First-principles data

Compound; Symmetry; Functional; Mean atomic volume [Å³/atom]; experiment
Ga₂La₂PbBaO₈; P2/m, monoclinic; r²SCAN; 14.0; -
Cs2CdSiSe4; Pca21; r²SCAN+rVV10; 32.4; -
divanadium pentoxide; Pnma, orthorhombic; r²SCAN+D4; 12.5; V2O5 (Pmmn): volume 12.80 Å³/atom (292 K, diffraction)
AsTe₂; C2, monoclinic; r²SCAN+rVV10; 29.0; -